Simulation summary

With a learned potential, on a structure that the potential relaxed and DFT didn't, we obtain for Ir₂LaB₃ (P6/mmm) a volume by a learned potential, on a structure that it relaxed and DFT didn't of 13.20 Å³ per atom, a formation energy by a learned potential, on a structure that it relaxed and DFT didn't of 0.060 eV per atom and an energy above rivals by a learned potential, on a structure that it relaxed and DFT didn't of 736 meV per atom.

With a learned potential, on a structure that the potential relaxed and DFT didn't, we obtain for RhGaCl₆ (Fdd2) a volume by a learned potential, on a structure that it relaxed and DFT didn't of 21.85 Å³ per atom, a formation energy by a learned potential, on a structure that it relaxed and DFT didn't of -1.088 eV per atom and an energy above rivals by a learned potential, on a structure that it relaxed and DFT didn't of -3 meV per atom.

Calculations on Cr₂Li₄O₅ (P2₁/m) with a learned potential, on a structure that the potential relaxed and DFT didn't yield a volume by a learned potential, on a structure that it relaxed and DFT didn't of 8.37 Å³ per atom, a formation energy by a learned potential, on a structure that it relaxed and DFT didn't of -2.285 eV per atom and an energy above rivals by a learned potential, on a structure that it relaxed and DFT didn't of 28 meV per atom.

With a learned potential, on a structure that the potential relaxed and DFT didn't, we obtain for K2Bi3F11 (Cm) a volume by a learned potential, on a structure that it relaxed and DFT didn't of 15.96 Å³ per atom, a formation energy by a learned potential, on a structure that it relaxed and DFT didn't of -2.534 eV per atom and an energy above rivals by a learned potential, on a structure that it relaxed and DFT didn't of 42 meV per atom.

With a learned potential, on a structure that the potential relaxed and DFT didn't, we obtain for Pt₃SiAs (Cmcm) a volume by a learned potential, on a structure that it relaxed and DFT didn't of 16.06 Å³ per atom, a formation energy by a learned potential, on a structure that it relaxed and DFT didn't of -0.332 eV per atom and an energy above rivals by a learned potential, on a structure that it relaxed and DFT didn't of 238 meV per atom.

Calculations on Au₂Pd₆Mg₅ (I4/mmm) with a learned potential, on a structure that the potential relaxed and DFT didn't yield a volume by a learned potential, on a structure that it relaxed and DFT didn't of 15.45 Å³ per atom, a formation energy by a learned potential, on a structure that it relaxed and DFT didn't of -0.613 eV per atom and an energy above rivals by a learned potential, on a structure that it relaxed and DFT didn't of 59 meV per atom.

With a learned potential, on a structure that the potential relaxed and DFT didn't, we obtain for Be₂OsSi (F4̄3m) a volume by a learned potential, on a structure that it relaxed and DFT didn't of 10.85 Å³ per atom, a formation energy by a learned potential, on a structure that it relaxed and DFT didn't of 0.067 eV per atom and an energy above rivals by a learned potential, on a structure that it relaxed and DFT didn't of 467 meV per atom.

With a learned potential, on a structure that the potential relaxed and DFT didn't, we obtain for MnNiCa₂O₆ (R3̄) a volume by a learned potential, on a structure that it relaxed and DFT didn't of 10.14 Å³ per atom, a formation energy by a learned potential, on a structure that it relaxed and DFT didn't of -2.146 eV per atom and an energy above rivals by a learned potential, on a structure that it relaxed and DFT didn't of 80 meV per atom.

Calculations on CaLa2PtGe2 (C2/m) with a learned potential, on a structure that the potential relaxed and DFT didn't yield a volume by a learned potential, on a structure that it relaxed and DFT didn't of 25.56 Å³ per atom, a formation energy by a learned potential, on a structure that it relaxed and DFT didn't of -0.881 eV per atom and an energy above rivals by a learned potential, on a structure that it relaxed and DFT didn't of 68 meV per atom.

Calculations on Ni3RhGa3Ge (R3) with a learned potential, on a structure that the potential relaxed and DFT didn't yield a volume by a learned potential, on a structure that it relaxed and DFT didn't of 12.80 Å³ per atom, a formation energy by a learned potential, on a structure that it relaxed and DFT didn't of -0.508 eV per atom and an energy above rivals by a learned potential, on a structure that it relaxed and DFT didn't of 6 meV per atom.

Calculations on Cu₄HfLu (P4/mmm) with a learned potential, on a structure that the potential relaxed and DFT didn't yield a volume by a learned potential, on a structure that it relaxed and DFT didn't of 15.65 Å³ per atom, a formation energy by a learned potential, on a structure that it relaxed and DFT didn't of -0.157 eV per atom and an energy above rivals by a learned potential, on a structure that it relaxed and DFT didn't of 41 meV per atom.

With a learned potential, on a structure that the potential relaxed and DFT didn't, we obtain for Pd₃Ba (P6₃/mmc) a volume by a learned potential, on a structure that it relaxed and DFT didn't of 20.57 Å³ per atom, a formation energy by a learned potential, on a structure that it relaxed and DFT didn't of -0.298 eV per atom and an energy above rivals by a learned potential, on a structure that it relaxed and DFT didn't of 214 meV per atom.

With a learned potential, on a structure that the potential relaxed and DFT didn't, we obtain for KCu2P (I41/amd) a volume by a learned potential, on a structure that it relaxed and DFT didn't of 23.91 Å³ per atom, a formation energy by a learned potential, on a structure that it relaxed and DFT didn't of -0.185 eV per atom and an energy above rivals by a learned potential, on a structure that it relaxed and DFT didn't of 101 meV per atom.

Calculations on RhZnTe₂ (P3m1) with a learned potential, on a structure that the potential relaxed and DFT didn't yield a volume by a learned potential, on a structure that it relaxed and DFT didn't of 23.81 Å³ per atom, a formation energy by a learned potential, on a structure that it relaxed and DFT didn't of -0.247 eV per atom and an energy above rivals by a learned potential, on a structure that it relaxed and DFT didn't of 264 meV per atom.

With a learned potential, on a structure that the potential relaxed and DFT didn't, we obtain for AlReNb₂ (Fm3̄m) a volume by a learned potential, on a structure that it relaxed and DFT didn't of 16.29 Å³ per atom, a formation energy by a learned potential, on a structure that it relaxed and DFT didn't of -0.153 eV per atom and an energy above rivals by a learned potential, on a structure that it relaxed and DFT didn't of 204 meV per atom.

With a learned potential, on a structure that the potential relaxed and DFT didn't, we obtain for Pb2Mn12O25 (I4/m) a volume by a learned potential, on a structure that it relaxed and DFT didn't of 10.57 Å³ per atom, a formation energy by a learned potential, on a structure that it relaxed and DFT didn't of -1.794 eV per atom and an energy above rivals by a learned potential, on a structure that it relaxed and DFT didn't of 24 meV per atom.

Calculations on ScCsSe₂ (C2/c) with a learned potential, on a structure that the potential relaxed and DFT didn't yield a volume by a learned potential, on a structure that it relaxed and DFT didn't of 36.88 Å³ per atom, a formation energy by a learned potential, on a structure that it relaxed and DFT didn't of -1.695 eV per atom and an energy above rivals by a learned potential, on a structure that it relaxed and DFT didn't of 147 meV per atom.

With a learned potential, on a structure that the potential relaxed and DFT didn't, we obtain for SrFe2O4 (I-4) a volume by a learned potential, on a structure that it relaxed and DFT didn't of 15.51 Å³ per atom, a formation energy by a learned potential, on a structure that it relaxed and DFT didn't of -2.098 eV per atom and an energy above rivals by a learned potential, on a structure that it relaxed and DFT didn't of 110 meV per atom. In the lab, SrFe2O4 (P21/c) shows a volume of 14.32 Å³/atom (diffraction).